matlockite (PbFCl) (space group No. 129) | hybrid DFT (HSE06) | calculated direct gap E_g,dir 4.644 eV; vs experiment: band gap 5.2 eV (single crystal, reflection spectroscopy)
H4CaMgO4 (space group C2/m) | r2SCAN+D3(BJ) | mean atomic volume 9.2 A^3/atom
ScInGaN₃ (space group No. 156) | AM05 | hole eff. mass (directional harmonic avg.) 0.674 m0
NiAs-type TiAs (space group P63/mmc), -0.8% biaxial strain in the (0001) plane | MS2 | near-Fermi-level density of states (DOS, window half-width ≈ 0.2 eV) 0.755 states/eV per atom | mean carrier speed at the Fermi energy 3.243 10⁵ m/s | strain energy per atom 1.274 meV atom⁻¹ | half-trace of the in-plane stress tensor (compression negative) -1.134 GPa
Ga₄TeSeS₂ (space group No. 156) | DFT (LDA) | mean atomic volume 23.7 A^3/atom
Ba₂FeNbO₆ (space group No. 38), +1.6% biaxial strain in the (001) plane | DFT-PBE | largest Nb–ligand distance in the first coordination shell 2.105 angstrom | out-of-plane strain normal to (001) -0.900 %
PbCdSeTe (space group No. 160) | DFT (LDA) | mean atomic volume 26.8 A^3/atom
Pb2SeTe (space group P4/mmm), -0.75% uniaxial strain along [110] | DFT-PBE | lattice parameter along the a axis 4.516 angstrom | unit cell dimension c 6.412 angstrom | crystal density 7.886 g/cm³ | average nearest-neighbor distance 3.180 angstrom | shortest Se nearest-neighbour distance 3.180 angstrom | largest Se–ligand distance in the first coordination shell 3.206 angstrom
Na2Hf3Cl8 (space group R3m), +4.5% biaxial strain in the (11-20) plane | DFT (r2SCAN) | mean atomic volume 24.4 A^3/atom
V3Ag2GaO8 (space group C2/m) | PBE+U | calculated band gap on the k-point mesh, which may exceed the true gap (0 if below 0.1 eV) 0.70 eV
TiVO3 (space group R3c), -2% biaxial strain in the (10-10) plane | DFT (r2SCAN) | mean atomic volume 10.1 A^3/atom
Sc₆Ni₇Tl₈Ga₈ (space group No. 225) | DFT-PBE | max. atomic spin moment m_s 0.000 μB
LuAl₂GaO₆ (space group No. 146) | DFT-PBE | calculated energy band gap 4.04 eV
CaMg₂PBi (space group No. 156) | DFT (LDA) | hole eff. mass (directional harmonic avg.) 0.217 m0
MoAl₂ (space group No. 139) | DFT (r2SCAN) | mean atomic volume 15.2 A^3/atom
Ga4Al2P5As (space group Cm), +2% biaxial strain in the (001) plane | DFT (r2SCAN) | electron effective mass m* 0.29 m0
Ge2SbGaTe5 (space group P3m1), at 1 GPa | DFT-PBEsol | calculated energy band gap 0.00 eV
MgHf₂O₅ (space group No. 63), +0.75% uniaxial strain along [001] | DFT-PBEsol | strain energy per atom 0.428 meV atom⁻¹ | uniaxial stress (tension positive) 1.621 GPa
Cs₂NiO₂ (space group No. 139) | HSEsol | calculated energy band gap 3.87 eV
MnFePtCo₅ (space group No. 47) | DFT (LDA) | magnetization M 1.20 μB per atom
ordered MgTe₀.₂₅Se₀.₇₅ (space group No. 215) | DFT-PBEsol (remark: without LO-TO splitting) | highest optical phonon frequency at Γ 312 cm⁻¹
HfTi5N6 (space group P2/m), -2.4% biaxial strain in the (001) plane | PET-OMat-S (machine-learned potential) | mean atomic volume 9.7 A^3/atom
NbWS3Se (space group P3m1), -1.6% biaxial strain in the (0001) plane | PBE+D3(BJ) | near-Fermi-level density of states (DOS, window half-width ≈ 0.2 eV) 0.439 states/eV per atom
PbSc₂B₂O₇ (space group No. 155) | DFT-PBE | calculated energy band gap 4.08 eV
rock-salt LiCl (space group No. 225), -1% biaxial strain in the (110) plane | DFT (r2SCAN) | strain energy per atom 0.899 meV atom⁻¹ | half-trace of the in-plane stress tensor (compression negative) -0.804 GPa
CaCl2 (space group Fm-3m) | DFT-PBEsol | mean atomic volume 24.3 A^3/atom; vs experiment: CaCl2 (Pnnm): volume 28.09 Å³/atom (diffraction)
ordered Ge₀.₁₂₅Si₀.₈₇₅ (space group No. 38), at 3 GPa | Tersoff (force field) | mean atomic volume 19.7 A^3/atom
ScGa₄Al₃N₈ (space group No. 6) | DFT (LDA) (remark: doubtful: it includes the strain energy of another functional's geometry) | formation energy from the elements -1.43 eV/atom
TiN (space group No. 194) | DFT-PBEsol | mean atomic volume 9.3 A^3/atom; vs experiment: TiN (Fm-3m): volume 9.51 Å³/atom (diffraction)
InGaPSb (space group No. 25), -2.4% biaxial strain in the (100) plane | SevenNet-l3i5+D3(BJ) (machine-learned potential) (remark: without LO-TO splitting) | highest optical phonon frequency at Γ 332 cm⁻¹
BaPbCu₄O₄ (space group No. 119) | MACE-MPA-0+D3(BJ) (machine-learned potential) | lowest zone-centre optic mode frequency (negative when imaginary) -128.6 cm⁻¹
SrGeTeS₆ (space group No. 163) | DFT (r2SCAN) | electron effective mass m* 0.57 m0